According to DFT-r2SCAN, monoclinic Pb$_2$YNbO$_6$ (C2/c) has an energy of formation of -2.52 eV/atom.
At the DFT-r2SCAN level, trigonal CsNO$_2$ (P3$_1$21) shows an energy of formation of -0.97 eV/atom. Experimentally, CsNO2 (Pm-3m) has a formation enthalpy of -85 kcal/mol (298 K).
At the DFT-HSE06 level, NiNb2O6 (P42/mnm) shows an energy of formation of -2.48 eV/atom.
At the r²SCAN+rVV10 level, rhombohedral ZnSnBrF$_3$ (R3m) shows an energy of formation of -2.05 eV/atom.
According to DFT-r2SCAN, Ti47NiBeGe47 (Pm) has an energy of formation of -0.60 eV/atom.
According to r²SCAN+rVV10, tetragonal InBi (P4/nmm) has an energy of formation of -0.03 eV/atom.
According to DFT-r2SCAN, rhombohedral HfRu$_8$Si$_7$ (R$\bar{3}$m) has an energy of formation of -0.68 eV/atom.
According to DFT-r2SCAN, rhombohedral ScGa(BO$_3$)$_2$ (R$\bar{3}$) has an energy of formation of -2.81 eV/atom.
At the DFT-r2SCAN level, triclinic La$_2$W$_2$O$_9$ (P$\bar{1}$) shows an energy of formation of -3.03 eV/atom. In experiments on La2W2O9 (P-1), the formation enthalpy is -3707 kJ/mol.
According to DFT-r2SCAN, tetragonal VWSn (P4/nmm) has an energy of formation of 0.10 eV/atom.
According to r²SCAN+rVV10, rhombohedral Ga$_{10}$Se$_{13}$ (R3) has an energy of formation of -0.66 eV/atom.
According to r²SCAN+rVV10, trigonal NaW$_4$Si$_9$P$_{15}$ (P$\bar{3}$m1) has an energy of formation of -0.29 eV/atom.
According to DFT-r2SCAN, orthorhombic BeGa$_2$SnAs$_4$ (Pmn2$_1$) has an energy of formation of -0.34 eV/atom.
According to r²SCAN+rVV10, transjordanite (Ni$_2$P) has an energy of formation of -0.51 eV/atom. Measurements on it find a formation enthalpy of -44.17 kcal/mol (298 K).
According to revTPSS, Pt3Au3Zn2Al4 (P-3m1) has an energy of formation of -0.55 eV/atom.
At the r²SCAN+rVV10 level, orthorhombic Rh$_5$AlAs$_2$ (Pbam) (non-spin-polarized) shows an energy of formation of -0.44 eV/atom.
At the r²SCAN+rVV10 level, monoclinic Cs$_2$Cu$_3$Au$_3$S$_4$ (Cm) shows an energy of formation of -0.47 eV/atom.
At the DFT-r2SCAN level, monoclinic BaAg$_2$SiSe$_3$S (Cm) shows an energy of formation of -0.96 eV/atom.
According to r²SCAN+rVV10, GeS2 (Ibam) has an energy of formation of -0.36 eV/atom. When GeS2 (phase not stated) is measured, the formation enthalpy is -125.4 kJ/mol (298 K).
At the r²SCAN+rVV10 level, tetragonal Hg$_2$ZnMnTe$_4$ (I$\bar{4}$2m) shows an energy of formation of -0.34 eV/atom.
According to r²SCAN+rVV10, monoclinic Cs$_7$Zn$_{12}$InSe$_{16}$ (Cm) has an energy of formation of -1.04 eV/atom.
At the r²SCAN+rVV10 level, tetragonal Nb$_4$InBi (P4mm) shows an energy of formation of 0.05 eV/atom.
According to DFT-r2SCAN, monoclinic ZrGeO$_3$ (P2$_1$/c) has an energy of formation of -2.74 eV/atom.
At the DFT-r2SCAN level, triclinic Mg$_6$VMn$_3$Fe$_5$H$_{30}$ (P1) shows an energy of formation of -0.22 eV/atom.
At the DFT-r2SCAN level, hexagonal ScPt$_3$ (P6$_3$/mmc) shows an energy of formation of -1.08 eV/atom. As measured, ScPt3 (Pm-3m) has a formation enthalpy of -380 kJ/mol.
At the r²SCANh level, CuZn14InS16 (I-42m) shows an energy of formation of -0.97 eV/atom.
According to DFT-r2SCAN, monoclinic Ba$_2$B$_2$O$_5$ (P2$_1$) has an energy of formation of -2.97 eV/atom.
At the r²SCAN+rVV10 level, tetragonal KBaMgMn$_2$As$_3$ (P4/nmm) shows an energy of formation of -0.91 eV/atom.
At the DFT-r2SCAN level, rhombohedral LiNi$_2$Si$_4$ (R$\bar{3}$m) shows an energy of formation of -0.27 eV/atom.
According to DFT (LDA), cubic BeAl$_2$O$_4$ (Fd$\bar{3}$m) has an energy of formation of -3.29 eV/atom. In experiments on BeAl2O4 (chrysoberyl, Pnma), the formation enthalpy is -2300.8 kJ/mol (298.15 K).
According to DFT-HSE06, monoclinic MgBeSi$_2$P$_4$ (Pc) has an energy of formation of -0.44 eV/atom.
At the DFT-r2SCAN level, orthorhombic ScWB$_3$ (Cmcm) shows an energy of formation of -0.73 eV/atom.